Simulation summary

Compound; Symmetry; Case; Functional; Result; observed
MgMn3Co3P4; P-6m2; -; DFT (PBE); net magnetic moment μ 0.0 μB/atom; -
TeOBr2Cl2; P1; -; HSE06 hybrid DFT; calculated min. direct gap 2.97 eV; -
KMgInSb2; P3m1; -; HSE06 hybrid DFT; calculated bandgap 0.2 eV; -
KBa2InO4; I-42m; -; r2SCANh; volume per atom 18 A^3/atom; -
TaNiBi; Pmma; -; r2SCAN meta-GGA; volume per atom 21 A^3/atom; -
Na2Zn(PO4)(OH); P21/c; -; r2SCAN+rVV10; calculated bandgap 4.3 eV; -
Zr4PtGa12; Im-3m; -; r2SCAN meta-GGA; net magnetic moment μ 0.0 μB/atom; -
MnF3 (manganese(III) fluoride); C2/c; transition: Curie; r2SCAN+U fit to orders, Monte Carlo; Curie point from a fit to magnetic orderings 144 K; -
RbCr3O8; C2/m; -; r2SCAN+rVV10; formation energy -2.1 eV/atom; -
Ag3AuTe2; Pc; -; r2SCAN+rVV10; B_0 29 GPa; Ag3AuTe2 (cubic petzite, I4132): bulk modulus = 52 GPa (powder, high-pressure XRD)
Ba2EuSbO6; Fm-3m; -; r2SCAN meta-GGA; volume per atom 15 A^3/atom; volume = 15.29 Å³/atom (diffraction)
Li4IrO4; P2/m; -; r2SCAN meta-GGA; formation energy -1.6 eV/atom; -